Simulation summary

With PBEsol, we obtain for Ag₄S₃O₃ (P1) a volume per atom of 16.2 A^3/atom.
With PET-MAD-S 1.6 (machine-learned potential), we obtain for ZrAuZn₄ (P6/mmm) (under biaxial strain of +1.6% in the (112̄0) plane) a volume per atom of 16.1 A^3/atom.
With r²SCAN, we obtain for Cd3Ag (Cmmm) (remark: doubtful: two programs disagree under PBEsol) a volume per atom of 20.0 A^3/atom.
With HSE06, we obtain for antifluorite Mg₂C a volume per atom of 13.2 A^3/atom.
With MACE-MPA-0 (machine-learned potential), we obtain for TaP (I41md) (+0.8% biaxial strain in the (001) plane) a volume per atom of 15.6 A^3/atom.
Calculations on HfZrZnN (C2/m) with PET-OMat-S (machine-learned potential) yield a volume per atom of 15.9 A^3/atom.
Calculations on Sn₇S₂SeTe₄ (R3m) with r²SCAN yield a volume per atom of 29.7 A^3/atom.
Calculations on ZrVInC (P-3m1) with r2SCAN+D3(BJ) yield a volume per atom of 15.7 A^3/atom.
With N12, we obtain for Li₃TaSe₃S (Cm) a volume per atom of 23.8 A^3/atom.
With EAM (force field), we obtain for MoSi2-type Ti₂Pd (I4/mmm) a volume per atom of 17.2 A^3/atom. When it is measured, the volume is 16.00 Å³/atom (diffraction).
Calculations on B19 MoRh with WC yield a volume per atom of 14.4 A^3/atom.
With r2SCAN+D3(BJ), we obtain for MgCd2Se3 (P-3m1) a volume per atom of 21.8 A^3/atom.